First-principles data

Within Stillinger-Weber (force field), 15R-ZnS ([11-20] axis strained uniaxially by +1.2%) is found to have an average volume per atom of 19.8 Å^3/atom. Experiment gives unstrained ZnS (15-layer polytype, R3m) a volume of 19.85 Å³/atom (diffraction).